When K2AgSbO4 (I-4, no. 82) (-2% (001) biaxial strain) is calculated with LDA, the elastic strain energy is 3.460 meV per atom and the mean in-plane stress σ∥ (positive = tensile) is -1.429 GPa. When wurtzite-kesterite copper zinc silicon sulfide is calculated with HSE, the lattice parameter a is 6.147 angstrom, the lattice constant b is 6.415 angstrom, the lattice parameter c is 9.652 angstrom, the density is 3.944 g/cm³, the average nearest-neighbor distance is 2.207 angstrom and the ∠(a, c) of the conventional cell is 129.5 degrees. When Cu2ZnSiS4 (Pc) is measured, a = 6.134 Å (synchrotron powder X-ray diffraction, on the paper's own axes). When Cu2ZnSiS4 (α, orthorhombic) is measured, the density is 3.964 g/cm³ (X-ray density). We ran OFR2 on A15 niobium-germanium (under uniaxial strain of +1.5% in the [001] direction) (remark: doubtful) and found that its elastic strain energy is -1.428 meV per atom. When platinum silicide (P4/nmm, no. 129) is calculated with GGA-PBEsol, the electron-phonon resistivity at 300 K is 9.5 μΩ cm. As measured, PtSi (Pnma) has a resistivity of 30 μΩ cm. When Zr3ScCd4 (I4mm, no. 107) is calculated with OFR2, the V/N is 21.4 Å^3/atom. When Pb2CdS3 (Immm) (+1.5% biaxial strain in the (001) plane) is calculated with PET-MAD-S 1.6 (machine-learned potential) (remark: without LO-TO splitting), the highest optical phonon frequency at Γ is 231 1/cm. We ran RS-DDH on InGaO3 (Cmc2_1, no. 36) and found that its calculated energy band gap is 4.05 eV. In the lab, InGaO3 (β-Ga2O3 type, C2/m) shows a band gap of 3.3 eV (approximate). When Zn5STe4 (I-4) is calculated with PET-MAD-S 1.6 (machine-learned potential), the E_form is -0.66 eV/atom.